Calculated properties

## orthorhombic NbZrPb2O6 (Pmm2, orthorhombic)
MACE-MPA-0 (machine-learned potential) results
volume: 14.8 Å³/atom

## orthorhombic CdLaLiP2 (Pmmm, orthorhombic)
DFT-LDA results
volume: 18.6 Å³/atom

## rhombohedral bismuth(III) selenide, (0001)-plane biaxial strain: +1.6%
GFN1-xTB (tight binding) results
volume: 26.0 Å³/atom
measured: unstrained Bi2Se3 (R-3m): volume 28.38 Å³/atom (diffraction)

## rhombohedral ordered Sn0.25Ge0.75C (R-3m, rhombohedral)
PET-OMAD-S (machine-learned potential) results
volume: 13.3 Å³/atom

## β-lithium aluminide, at 2.5 gigapascals
rSCAN results
volume: 15.3 Å³/atom

## monoclinic ZnPtSc4 (C2/m, monoclinic)
DFT-LDA results
volume: 19.2 Å³/atom

## monoclinic Sn2Au3Ni3 (Pm, monoclinic), (001)-plane biaxial strain: +1%
MACE-MPA-0 (machine-learned potential) results
volume: 16.4 Å³/atom

## rhombohedral Al2Pt4IrMn (R-3m, rhombohedral)
DFT (PBEsol) results
volume: 14.5 Å³/atom

## 3R-tungsten disulphide (R3m, rhombohedral)
DFT-LDA results
volume: 16.9 Å³/atom
measured: volume 17.74 Å³/atom (diffraction)

## HfTa2Nb2C5 (P-1), P-1 order
PET-OMAD-S (machine-learned potential) results
volume: 11.2 Å³/atom

## rhombohedral manganese metagermanate (R3c, rhombohedral), (0001)-plane biaxial strain: -3.6%
DFT (PBE) results
volume: 10.0 Å³/atom
measured: unstrained MnGeO3 (Pbca): volume 12.07 Å³/atom (diffraction)

## monoclinic Ni6Pt (C2/m, monoclinic), AFM stacking of FM (010) layers
DFT (PBEsol) results
volume: 11.1 Å³/atom

## trigonal TaSi3C2Ge2 (P3m1, trigonal)
rev-vdW-DF2 results
volume: 15.1 Å³/atom

## cubic Cu6NBr3 (Fm-3m, cubic)
PBE+D4 results
volume: 16.9 Å³/atom

## Hg5SeTe4 (R3m)
PET-OMAD-S (machine-learned potential) results
volume: 33.5 Å³/atom

## spinel zinc indate, uniaxial strain ε = +2% along [110]
DFT (PBEsol) results
volume: 12.8 Å³/atom

## monoclinic ordered Si0.5Ge0.25Sn0.25 (Cm, monoclinic), uniaxial strain ε = -1.2% along [100]
DFT (PBE) results
volume: 25.1 Å³/atom

## monoclinic NiPtV (C2/c, monoclinic), (001)-plane biaxial strain: +1.2%
DFT (PBEsol) results
volume: 12.9 Å³/atom

## tetragonal BiHgO2 (P4mm, tetragonal)
PBE+D4+U results
volume: 17.9 Å³/atom

## Fe6PtGa (P4/mmm)
DFT (PBE) results
volume: 12.6 Å³/atom

## HfTi3Si2Ge2 (Pm), -2% uniaxial strain along [100]
DFT (PBE) results
volume: 16.0 Å³/atom

## trigonal MgPb2S2Se (P-3m1, trigonal), (0001)-plane biaxial strain: +2%
rev-vdW-DF2 results
volume: 25.6 Å³/atom

## simple cubic antimony
DFT (PBE) results
volume: 30.0 Å³/atom
measured: volume 31.55 Å³/atom (diffraction)

## orthorhombic TiSnO3 (Amm2, orthorhombic), at 2.5 gigapascals
PET-OMAD-S (machine-learned potential) results
volume: 12.1 Å³/atom

## rhombohedral NbZr3C4 (R-3m, rhombohedral), uniaxial strain ε = +1.2% along [1-100]
SevenNet-0 (machine-learned potential) results
volume: 12.8 Å³/atom

## phase III potassium nitrate
LAK results
remark: doubtful: it relaxed to a cell whose proportions differ from the given one's by over 8%
volume: 14.1 Å³/atom
measured: volume 15.53 Å³/atom (298 K, diffraction)

## BaGeO3 (P63/mmc)
MACE-MPA-0 (machine-learned potential) results
volume: 14.5 Å³/atom

## Ga2TeS (Fmmm), at 3 GPa
PET-OMAD-S (machine-learned potential) results
volume: 21.8 Å³/atom

## tetragonal molybdenum borocarbide (I-4m2, tetragonal), (001)-plane biaxial strain: +2%
DFT (PBEsol) results
volume: 10.1 Å³/atom

## magnesia, (111)-plane biaxial strain: +1.6%
PET-OMat-S (machine-learned potential) results
volume: 9.9 Å³/atom
measured: unstrained MgO (Fm-3m): volume 9.35 Å³/atom (300 K, diffraction)

## monoclinic ordered Ge0.625Si0.375 (Cm, monoclinic), (001)-plane biaxial strain: +3%
optB88-vdW results
volume: 23.6 Å³/atom

## cubic Ba3SiO (Pm-3m, cubic)
SevenNet-l3i5 (machine-learned potential) results
volume: 32.0 Å³/atom